Sr3GeO5 (space group P-43m), O_i⁰, 36-atom cell, chemical potentials of the pure elements; MACE-MPA-0+D3(BJ) (machine-learned potential); formation energy -0.35 eV
AgAu2 (space group I4_1/amd), v_Au⁰ (next to 6 Ag and 6 Au), 24-site supercell; r2SCAN; mean radial shift ⟨Δr⟩ of the defect's first neighbours (negative if inward) -0.031 angstrom; largest atomic shift in the host crystal 0.068 angstrom
InAlS2 (space group C2), (100) surface, 20.0 Å film; HSE06; VBM depth below vacuum 4.84 eV
Sr2Pd5P2 (space group P4/mmm), neutral P vacancy, 36-atom cell, from the pure elements; r2SCAN; formation energy 1.65 eV
TlPr3 (space group Pm-3m), v_Tl⁰, 32-site supercell; HISS (remark: doubtful); net μ_spin per cell 64.02 Bohr magnetons
MoTiZr2C4 (space group P-1), Ge_C (next to 2 Mo, 1 Ti and 3 Zr), 1 out of 16; LDA; density of states within about 0.4 eV of the Fermi energy 0.330 states/eV per atom
RhLaSi2 (space group P2_1/m), (010) surface plane, t_film = 8.2 Å; optB88-vdW; workfunction 3.84 eV
CaNbPd6 (space group P4/mmm), La substituting for Ca, 1 in 4; rev-vdW-DF2 (remark: doubtful: it includes the strain energy of another functional's geometry); energy of substitution -0.73 eV
Si11C (space group Pmm2), v_Si⁰ (site 3 of 7), supercell of 48 atoms, under silicon-rich conditions; LDA (remark: doubtful: it includes the strain energy of another functional's geometry); formation energy 2.78 eV
Ge2Si3C2 (space group Cm); r2SCAN; unit-cell edge length a 5.971 angstrom; unit-cell edge length b 3.447 angstrom; unit-cell parameter c 20.50 angstrom
CuRhHf4 (space group P4/mmm), (101) surface plane, t_film = 12.2 Å; PBEsol; workfunction 3.28 eV
ZrBaSiO5 (space group C2/c), v_O⁰ (site 2 of 3), 32-atom cell, chemical potentials of the pure elements; LDA (remark: doubtful: it includes the strain energy of another functional's geometry); formation energy 6.60 eV
α-IrV; PET-OMat-S (machine-learned potential); volume per atom 13.8 Å³ per atom; vs lab value: volume 13.67 Å³/atom (diffraction)
Co2TiSc (space group Fm-3m), (110) surface plane, t_film = 8.5 Å; PBEsol; density of states within about 0.2 eV of the Fermi energy 0.736 states/eV per atom; maximum local spin moment 0.000 Bohr magnetons
SrSbAsO6 (space group P312), (11-20) surface plane, t_film = 7.7 Å; PBEsol; electron affinity (EA) 4.92 eV
MoNbSe4, v_Se⁰ (next to 2 Mo and 1 Nb) in a sheet, 36-site supercell; r²SCAN+D3(BJ)-ATM; workfunction 5.45 eV